SevenNet-0 (machine-learned potential) predicts that Ta$_2$NbVC$_2$ in P3m1 (m/n superlattice, m = 2, n = 2) has a heat of formation of -0.54 eV per atom.

PBE gives InGaO$_3$ in R3c a heat of formation of -1.66 eV per atom.

WC gives AgAuCuIn in Pmm2 (m/n superlattice, m = 2, n = 2) (remark: doubtful: it includes the strain energy of another functional's geometry) a heat of formation of -0.02 eV per atom.

PBEsol predicts that Sr$_2$NbTiO$_6$ in P4/mmm has a heat of formation of -3.15 eV per atom.

PBE predicts that MoWGe$_2$Si$_2$ in Cmm2 (m/n superlattice, m = 2, n = 2) has a heat of formation of -0.19 eV per atom.

rev-vdW-DF2 predicts that a two-dimensional crystal of MoTe$_2$ (molybdenum ditelluride) has a heat of formation of -0.14 eV per atom.

PBE predicts that Ag$_2$InGaSe$_4$ in P222$_1$ (m/n superlattice, m = 2, n = 2) (remark: doubtful: it includes the strain energy of another functional's geometry) has a heat of formation of -0.44 eV per atom.

PBEsol predicts that zincblende aluminum antimonide has a heat of formation of -0.12 eV per atom. Measurements on AlSb (F-43m) find a formation enthalpy of -0.2612 eV/atom (298 K, tabulated standard enthalpy).

PBEsol gives ZnCdSeTe in P3m1 (m/n superlattice, m = 3, n = 3) a heat of formation of -0.47 eV per atom.

PBE predicts that TiNbCu$_2$Al$_4$ in P-4m2 has a heat of formation of -0.21 eV per atom.

PBE predicts that MnCoPtNi in Pmmm has a heat of formation of -0.15 eV per atom.

PBEsol predicts that Sc$_4$AlGaN$_6$ in Pmmm (m/n superlattice, m = 1, n = 1) (remark: doubtful: it includes the strain energy of another functional's geometry) has a heat of formation of -1.56 eV per atom.

PBE gives ScAg$_2$Al in Fm-3m (remark: doubtful: it includes the strain energy of another functional's geometry) a heat of formation of -0.33 eV per atom.

rev-vdW-DF2 gives In3GaTe2SeS in P3m1 (2 + 2 superlattice) a heat of formation of -0.37 eV per atom.

LAK gives FeCoPdNi in Pmmm (remark: doubtful: it includes the strain energy of another functional's geometry) a heat of formation of -0.02 eV per atom.

r2SCAN gives Mg$_2$CdAsP in Pmm2 (m/n superlattice, m = 1, n = 1) (remark: doubtful: it includes the strain energy of another functional's geometry) a heat of formation of -0.47 eV per atom.

LDA gives a sheet of TaS2 a heat of formation of -1.19 eV per atom.

PBE predicts that ZrSnS$_3$Te in P2$_1$ (m/n superlattice, m = 4, n = 4) has a heat of formation of -0.68 eV per atom.

PBE gives ScGaAlBP$_4$ in Pm (m/n superlattice, m = 1, n = 1) a heat of formation of -0.42 eV per atom.

SCAN gives Pd$_4$SiGe$_3$ in Pm (remark: doubtful: it includes the strain energy of another functional's geometry) a heat of formation of -0.54 eV per atom.

MACE-MPA-0 (machine-learned potential) predicts that WMoNi$_6$ in P-6m2 has a heat of formation of -0.06 eV per atom.

PBE gives NiCu in P-3m1 a heat of formation of 0.03 eV per atom.

r2SCAN gives Ag$_2$AuAs in Cmcm (remark: doubtful: it includes the strain energy of another functional's geometry) a heat of formation of 0.01 eV per atom.

PBE gives Zr2MoWN4 in P-6m2 (2 + 2 superlattice) a heat of formation of -0.84 eV per atom.

PET-OMat-S (machine-learned potential) gives ordered PbSnTe0.5S0.5Se in #123 (3:3 superlattice) a heat of formation of -0.43 eV per atom.

r2SCAN+D3(BJ) gives a two-dimensional crystal of InGaS$_2$ (remark: doubtful: it includes the strain energy of another functional's geometry) a heat of formation of -0.70 eV per atom.

SevenNet-0 (machine-learned potential) predicts that Bi$_2$ScAlO$_6$ in R3 (m/n superlattice, m = 1, n = 1) has a heat of formation of -2.26 eV per atom.

PBE gives Ta2SnPbS4 in P-3m1 (1 + 1 superlattice) (remark: doubtful: it includes the strain energy of another functional's geometry) a heat of formation of -0.90 eV per atom.

PBE predicts that ScInN2 in P3m1 (1 + 1 superlattice) (remark: doubtful: it includes the strain energy of another functional's geometry) has a heat of formation of -0.80 eV per atom.

rSCAN gives MnP-type palladium monosilicide in Pnma (remark: doubtful: it includes the strain energy of another functional's geometry) a heat of formation of -0.50 eV per atom. In experiments on it, the formation enthalpy is -57.7 kJ/mol, or -0.299 eV/atom (298 K).

rev-vdW-DF2 predicts that Mn$_2$S$_2$TeSe in P2/m (m/n superlattice, m = 2, n = 2) has a heat of formation of -0.51 eV per atom.

PBEsol gives In$_2$O$_3$ (indium oxide) in P-3m1 a heat of formation of -1.53 eV per atom. When In2O3 (Ia-3) is measured, the formation enthalpy is -930.9 kJ/mol (298 K).